First-principles data

Zn2GaPN4 (I-4) by r2SCAN meta-GGA -> m_h* (harmonic average over directions) 1.003 m_0
CrCo₂Zn₃ (Cmmm) by PET-OMat-S (machine-learned potential) -> min. optical phonon freq. at Γ (imag. as negative) 130.9 cm⁻¹
W2TiSe4Te2 (P3m1) by DFT-LDA -> DOS near E_F (about ±0.2 eV) 0.425 states/eV per atom
SiO₂ (I4₁/amd), relaxed from anatase by r2SCAN meta-GGA -> ΔE relative to I41/amd 177.2 meV per atom
Pt₂Ga₅ (R3̄m) by r2SCAN meta-GGA -> E_form -0.50 eV atom⁻¹
TaW₂Rh (Fm3̄m) by DFT (PBEsol) (remark: without LO-TO splitting) -> highest optical phonon frequency at Γ 190 cm⁻¹
NiAs-type MgTe (P63/mmc), +2% uniaxial strain along [11-20], other dimensions held by LC-ωPBE -> calculated band gap 5.75 eV [expt.: unstrained MgTe (F-43m): band gap = 3.6 eV]
Ga2Al2PAs3 (P3m1), +1% uniaxial strain along [0001] by SCAN -> electron effective mass 0.32 m_0
NbO (P4/nmm), with the lattice vectors of VO by HSE06 hybrid DFT -> DOS near E_F (about ±0.2 eV) 0.243 states/eV per atom, ⟨v_F⟩ 10.23 10⁵ m/s
ScHfNi4Al2 (P-6m2) by HSE06 hybrid DFT -> calculated band gap 0.00 eV
HgF (I4/mmm), under 1 GPa pressure by HSE06+D3 -> atomic volume 18.5 Å^3/atom [expt.: HgF (I4/mmm) at ambient pressure: volume = 18.25 Å³/atom (diffraction)]
NaAgMnTe₂ (Cm), under 0.5 GPa pressure by r2SCAN meta-GGA -> m_h* (harmonic average over directions) 0.363 m_0, largest local spin magnetic moment μ_spin 4.344 μ_B
VFe₃ (Pm3̄m) by DFT (PBEsol) (remark: doubtful) -> lattice constant a 3.501 Å, mass density 8.452 g/cc, mean distance to the closest neighbouring atom 2.476 Å
HfSnSe₂Te₂ (P3m1), under 1.5 GPa pressure by rev-vdW-DF2 -> DOS near E_F (about ±0.4 eV) 0.358 states/eV per atom
AgCu₂Sb₄ (R3̄m) by DFT (PBEsol) (remark: doubtful) -> DOS near E_F (about ±0.2 eV) 0.479 states/eV per atom
SnPt₂Se₆ (C2/m), [010] axis strained uniaxially by +1% by r²SCAN+D3(BJ) -> calculated lowest direct band-gap energy E_dir 1.163 eV